Formula; Symmetry; System; Functional; Remark; Result; measured
Ti4VC2N3; R3m, No. 160; -; PET-MAD-S 1.6 (machine-learned potential); -; "shear modulus (Hill average) 159.2 GPa; Young's modulus (Hill average) 395.2 GPa; elastic constant C11 457.5 GPa; elastic constant C12 142.6 GPa; elastic constant C13 166.6 GPa; elastic constant C33 427.9 GPa"; -
YSc2GaN4; P4/mmm, No. 123; +1.5% (001) biaxial strain, out-of-plane dimension fixed; PET-MAD-S 1.6 (machine-learned potential); -; "energy relative to the unstrained cell 6.079 meV/atom; mean in-plane stress, positive in tension 5.227 GPa"; -
ordered Hf0.2Ti0.8N; I4/m, No. 87; +3% [001] uniaxial strain; MACE-MPA-0 (machine-learned potential); -; volume 10.3 Å³ per atom; -
cubic RbPbI3; -; -; GGA-PBEsol; -; mean electron mass 0.16 electron masses; -
tetragonal SrSnO3; I4/mcm; +2.25% uniaxial strain along [001], other dimensions held; GGA-PBEsol; -; computed band gap 1.65 eV; unstrained SrSnO3 (Pnma): band gap = 4.1 eV
NbWCr2N2; P4mm; -; GGA-PBE; -; volume 11.0 Å³ per atom; -
zinc-blende GaP; F-43m; +4.5% shear strain between [110] and [001]; PET-MAD-S 1.6 (machine-learned potential); -; "energy relative to the unstrained cell 8.172 meV/atom; shear stress 2.900 GPa"; -
GaBNP; P3m1, No. 156; under an applied pressure of 1.5 GPa; rev-vdW-DF2; -; "density of states within about 0.2 eV of the Fermi level 0.151 states/eV per atom; mean Fermi velocity 12.04 10⁵ m/s"; -
NiAgCu2; P4/mmm, No. 123; -; GGA-PBEsol; doubtful; "density of states within about 0.2 eV of the Fermi level 0.545 states/eV per atom; mean Fermi velocity 4.796 10⁵ m/s"; -
HoNiSb; F-43m; -; HSE03; -; largest spin moment on one atom 3.574 μB; -
cubic Sr2MgWO6; -; biaxially strained by +3.6% in the (001) plane; r2SCAN meta-GGA; -; volume 13.1 Å³ per atom; -
ordered ZnS0.75Te0.25; Cm, No. 8; under an applied pressure of 8 GPa; PBE+D3(BJ); -; computed band gap 1.06 eV; -
ordered Ge0.5Si2.5N4; Pm, No. 6; biaxially strained by -2.4% in the (100) plane; GGA-PBEsol; without LO-TO splitting; top optical phonon 1073 cm⁻¹; -
Al2Ni; P-3m1; -; revPBE; -; density of states within about 0.2 eV of the Fermi level 0.431 states/eV per atom; -
dhcp Al; P63/mmc, No. 194; -; SevenNet-0 (machine-learned potential); -; "shear modulus (Hill average) 22.65 GPa; Young's modulus (Hill average) 62.03 GPa; elastic constant C11 113.0 GPa; elastic constant C12 64.87 GPa; elastic constant C13 63.62 GPa; elastic constant C33 102.4 GPa"; Al (Fm-3m): shear modulus = 26.1 GPa (293 K), Young's modulus = 68 GPa (wrought/cast)
ordered Cd0.25Mg0.5Zn0.25S0.75Se0.25; Cm, No. 8; -; PBE0@PBE; -; computed band gap 3.74 eV; -
CaSrPt2O6; P-6m2; -; r2SCAN meta-GGA; -; "density 7.444 g/cm³; mean distance to the nearest neighbour 2.158 Å; lattice constant a 5.332 Å; lattice constant c 5.562 Å; mean distance from the Ca site to its 6 nearest neighbours 2.666 Å"; -
In2NI; P-6m2, No. 187; -; SCAN; doubtful: it includes the strain energy of another functional's geometry; energy of formation 0.08 eV per atom; -
rutile CoF2; -; biaxially strained by +1.6% in the (001) plane; SevenNet-l3i5 (machine-learned potential); without LO-TO splitting; top optical phonon 436 cm⁻¹; -
ordered Cd0.75Zn0.25S; P3m1, No. 156; biaxially strained by +2.4% in the (0001) plane; DFT-LDA; -; strain normal to the (0001) plane -2.026 %; -
Cu2ZnSnS4; I-42m, No. 121; -; MACE-MPA-0 (machine-learned potential); -; energy relative to the Pmn21 structure -5.78 meV/atom; -
In3NPAs; P3m1, No. 156; -0.75% [0001] uniaxial strain; GGA-PBE; -; "lattice constant a 4.050 Å; lattice constant c 9.986 Å; density 5.436 g/cm³; mean distance to the nearest neighbour 2.395 Å; shortest distance from N to its first shell of neighbours 2.170 Å; longest distance from N to its first shell of neighbours 2.399 Å"; -
α-cristobalite SiO2; P43212; +2% uniaxial strain along [110]; Vashishta (force field); -; "energy relative to the unstrained cell 0.860 meV/atom; uniaxial stress, positive in tension 1.011 GPa"; -
SrInP; P-6m2, No. 187; -; PET-OMat-S (machine-learned potential); -; volume 27.9 Å³ per atom; -